When ZrAuCl6 (space group P-1) (biaxially strained by -2% in the (010) plane) is calculated with HSE06+D3(BJ), the calculated band gap Eg is 0.00 eV. When Mg2CdHgZnS5 (space group Cm) is calculated with HSE, the calculated band gap Eg is 2.52 eV. When CaMoO4 (space group I4_1/amd) is calculated with r²SCAN, the calculated band gap Eg is 4.18 eV. Experiment gives CaMoO4 (I41/a) a band gap of 4.76 eV (single crystal, optical absorption edge). When Ba4CaTe5 (space group I4/mmm) (+2.4% biaxial strain in the (110) plane, other dimensions held) is calculated with HSE, the calculated band gap Eg is 2.32 eV. We ran sX-LDA on AsNO (space group P-4) (at the lattice parameters of PNO) and found that its calculated band gap Eg is 3.18 eV. We ran r²SCAN on La2AgCuSi2 (space group P-6m2) and found that its calculated band gap Eg is 0.00 eV. When InAl5As6 (space group C222) is calculated with DD-RSH-CAM, the calculated band gap Eg is 2.29 eV. When NaScSe2 (space group P-3m1) is calculated with DD-PBE0, the calculated band gap Eg is 2.10 eV. We ran rSCAN on CsAlSi (space group P63/mmc) and found that its calculated band gap Eg is 0.22 eV. We ran DSH on TlGeGaF6 (space group P3) (at the lattice parameters of TlSnGaF6) and found that its calculated band gap Eg is 7.62 eV. We ran GW (G₀W₀@PBEsol) on CsNaS (space group P4/nmm) and found that its calculated band gap Eg is 4.13 eV. We ran HSE on C54 RuAl2 (biaxially strained by -1% in the (001) plane) and found that its calculated band gap Eg is 0.53 eV. In experiments on unstrained RuAl2 (Fddd), the band gap is 0.3 eV (polycrystal, 95% dense, Arrhenius fit of resistivity above 500 K). We ran AM05 on Ga4PSb3 (space group Amm2) and found that its calculated band gap Eg is 0.00 eV. When RbKBr2F2 (space group Cmcm) (+3% biaxial strain in the (100) plane) is calculated with HISS, the calculated band gap Eg is 3.91 eV. When Nb2B3 (space group Imm2) is calculated with HSE, the calculated band gap Eg is 0.00 eV. We ran GW (G₀W₀@HSE06) on MgSnBr6 (space group R-3) ((0001)-plane biaxial strain: +3%, cell clamped out of plane) and found that its calculated band gap Eg is 3.16 eV. When In3AsSb2 (space group Imm2) is calculated with GGA-PBEsol, the calculated band gap Eg is 0.00 eV. When GeSn9 (space group R3m) ((0001)-plane biaxial strain: +3%, cell clamped out of plane) is calculated with SCAN, the calculated band gap Eg is 0.00 eV. We ran HISS on MoZn3 (space group Pmm2) (at the lattice parameters of MoPd3) and found that its calculated band gap Eg is 0.00 eV. We ran HSE on Cd2HgMnS4 (space group R3m) (remark: not the ground state; doubtful) and found that its calculated band gap Eg is 1.27 eV. We ran HSE on Sr2PtH4 (space group I4/mmm) (biaxially strained by -1% in the (001) plane) and found that its calculated band gap Eg is 1.28 eV. When ZrAs2O6F2 (space group P-3m1) (under 8 GPa) is calculated with HSE06+D3, the calculated band gap Eg is 5.67 eV. We ran GGA-PBEsol on SrCa2In3Bi6 (space group C2/m) and found that its calculated band gap Eg is 0.00 eV. When Ge6SiC (space group P3m1) (-0.75% biaxial strain in the (0001) plane) is calculated with HISS, the calculated band gap Eg is 0.00 eV. When Bi2O2Se (space group I4/mmm) is calculated with DD-RSH-CAM, the calculated band gap Eg is 1.11 eV. We ran HSE12s on CuAl7 (space group Pmmm) and found that its calculated band gap Eg is 0.00 eV. We ran r²SCAN on Na2CdZn3AlGaS8 (space group P1) (at the lattice parameters of Ag2CdZn3AlGaS8) and found that its calculated band gap Eg is 3.04 eV. We ran WC on L12 TiPd3 (ε_[111] = -1.5%, uniaxial) and found that its calculated band gap Eg is 0.00 eV. When In4SSe (space group C2/m) (+2% biaxial strain in the (001) plane) is calculated with HSE, the calculated band gap Eg is 0.00 eV. We ran HISS on Zr6ScGa2N3 (space group C2/m) and found that its calculated band gap Eg is 0.00 eV. When Lu2PdAg (space group P4/mmm) is calculated with HSE03, the calculated band gap Eg is 0.00 eV. When CsHO (space group Cmc2_1) (biaxially strained by -3% in the (001) plane) is calculated with LDA, the calculated band gap Eg is 3.70 eV.